Computed values

orthorhombic SnGe<sub>2</sub>SiO<sub>8</sub> in Immm by SevenNet-0 (machine-learned potential) -> volume 10.0 Å³/atom
orthorhombic Cu<sub>3</sub>NbTe<sub>2</sub>S<sub>2</sub> in Cmm2 by MACE-MPA-0+D3(BJ) (machine-learned potential) -> volume 22.5 Å³/atom
monoclinic In<sub>4</sub>P<sub>2</sub>AsSb in Cm by PET-MAD-S 1.6 (machine-learned potential) -> volume 28.5 Å³/atom
cubic boron monoarsenide in F-43m by GFN1-xTB (tight binding) -> volume 13.1 Å³/atom; vs experiment: volume = 13.63 Å³/atom (diffraction)
D019 Ti<sub>3</sub>Sn in P6<sub>3</sub>/mmc by PET-OMat-S (machine-learned potential) -> volume 18.0 Å³/atom
monoclinic BaZnOSe in Pm, (001) in-plane biaxial strain of +1.5% by PET-MAD-S 1.6 (machine-learned potential) -> volume 22.6 Å³/atom
8H-SiC in P63mc, -0.75% uniaxial strain along [11-20] by Tersoff (force field) -> volume 10.3 Å³/atom; vs experiment: unstrained SiC (8-layer polytype, P63mc): volume = 10.34 Å³/atom (diffraction)
hexagonal Cr<sub>2</sub>Se<sub>3</sub>O<sub>9</sub> in P6<sub>3</sub>/m by PBE+U -> volume 15.2 Å³/atom
titanium(IV) oxide(B), (001) in-plane biaxial strain of -2% by Buckingham (force field) -> volume 11.6 Å³/atom; vs experiment: unstrained TiO2 (P42/mnm): volume = 10.41 Å³/atom (diffraction)
cubic HfPtSi in F-43m, at a pressure of 16 GPa by r2SCAN -> volume 17.2 Å³/atom; vs experiment: HfPtSi (Pnma) at ambient pressure: volume = 15.91 Å³/atom (diffraction)
rhombohedral NiAu in R-3m, (0001) in-plane biaxial strain of -3% by PBE -> volume 14.2 Å³/atom
MnAs in Pnma by PET-OMat-S (machine-learned potential) -> volume 14.1 Å³/atom